DFT results

compound & space group & experiment & method & enthalpy of formation [eV atom⁻¹] \\
\hline
O4 Ti1 Zr1 & No. 123 & O4 Ti1 Zr1 (alloy, Pbcn): formation enthalpy -2024 kJ/mol (298 K, oxide-melt solution calorimetry) & PBE & -3.01 \\